Within r²SCAN+rVV10, the (1-11) facet of Au3Ga(NO2)4(NO3)16 [#2] is found to have a specific surface energy of 0.26 J m-2.
Within r2SCAN, Ta2Re3Mn [#194] is found to have a lowest antisite pair formation energy of 0.20 eV.
Within r2SCAN, the (110) surface of Sm3GaO6 [Cmc21] is found to have a specific surface energy of 1.09 J m-2.
Zn8CrTa7O28 [#1] was studied in r2SCAN, where its shear modulus G equals 53 GPa and its elastic modulus equals 139 GPa.
AgHgPO4 [#43] was studied in r2SCAN, where its calculated energy gap equals 0.76 eV.
Within DD-r²SCANH with spin-orbit coupling, AgMg2InSe4 [#31] is found to have an offset of the lowest direct gap above the band gap computed with DD-r²SCANH of 0.00 eV.
TaVO5 [C2/c] was studied in r²SCAN+U, where its volume equals 14.3 Å³/atom. As measured, TaVO5 (Pnma) has a volume of 16.19 Å³/atom (diffraction).
The (021) facet of PbCu2CdSe3S [#8] was studied in r2SCAN, where its specific surface energy equals 0.34 J m-2.
The (01-1) facet of Ta3Ni7 [#2] was studied in r2SCAN, where its ΔE_ads of undissociated CH4 at the r²SCAN level equals -0.19 eV.
Within r2SCAN, MgGa2SiN4 [#31] is found to have a shear modulus G of 113 GPa and an elastic modulus of 283 GPa.
SrO3 [#41] was studied in r2SCAN, where its density equals 3.95 g cm⁻³, its energy above the lowest-energy combination of other phases equals 65 meV per atom and its cohesive energy (E_coh) equals 4.06 eV atom⁻¹.
Within r2SCAN, ZnC2O4 [#14] is found to have a density of 3.50 g cm⁻³, an energy above the lowest-energy combination of other phases of 81 meV per atom and a cohesive energy (E_coh) of 5.34 eV atom⁻¹.
A neutral nitrogen vacancy defect in Ti4BN2 [#63] (nitrogen chemical potential at its upper limit) was studied in r2SCAN, where its defect formation enthalpy ΔHf equals 4.00 eV.
Within r2SCAN, the (110) facet of ThRhSi3 [#107] is found to have a specific surface energy of 1.44 J m-2.
DyAuGe [#186] was studied in r2SCAN, where its shear modulus G equals 51 GPa and its elastic modulus equals 131 GPa.
Within r2SCAN, Bi2RuO6 [P42/mnm] is found to have a volume of 13.8 Å³/atom.
Within r2SCAN, the (10-12) surface of Ti3MoGa2 [P-3m1] is found to have a work function Φ of 3.89 eV.
Y2IrO6 [#19] was studied in r2SCAN, where its maximum local moment m_max equals 1.11 μB, its magnetic polarization J equals 0.00 T and its min(E_non-FM) − EFM equals -25 meV per magnetic atom.
The (100) facet of Sb2Se2S [#62] was studied in r²SCAN+rVV10, where its ionization potential (IP) equals 5.44 eV.
Within r2SCAN, ZrTa3N6 [#11] is found to have an E_surf for the lowest-energy termination of the most easily formed face in the N-rich limit of 1.13 J m-2 and a N-rich-limit work function ϕ of the energetically favoured termination of the easiest-to-form face of 4.69 eV.
Ta4W5 [I4/mmm] was studied in r2SCAN, where its density equals 18.15 g cm⁻³, its energy above the lowest-energy combination of other phases equals 39 meV per atom, its cohesive energy (E_coh) equals 8.04 eV atom⁻¹ and its electronic DOS g(EF) equals 0.60 per eV per atom.
MnCo5Al2 [#139] was studied in r2SCAN (remark: 59% if the elements aren't told apart), where its Wulff area fraction of the main facet family equals 37 %.
The (11-20) facet of Y2In [#194] was studied in r2SCAN (remark: on (11−20), next to Y), where its r2SCAN E_act for CH4_ads dissociation equals 0.75 eV, its r2SCAN activation energy for CH4 dissociation from the gas phase equals 0.57 eV, its r²SCAN co-adsorption energy of adjacent CH4 fragments equals -0.86 eV and its CH4 dissociation TS energy (r2SCAN) equals 0.57 eV.
Y5Ga2Bi2 [Cmce] was studied in r2SCAN, where its crystal elongation from the Wulff construction equals 1.03, its degree of flatness of the equilibrium particle shape equals 1.425, its Wulff area fraction of the main facet family equals 37 %, its mean surface energy of the equilibrium morphology equals 0.91 J m-2, its energy of formation of a 5 nm nanocrystal equals -0.687 eV atom⁻¹ and its ECS sphericity equals 0.90.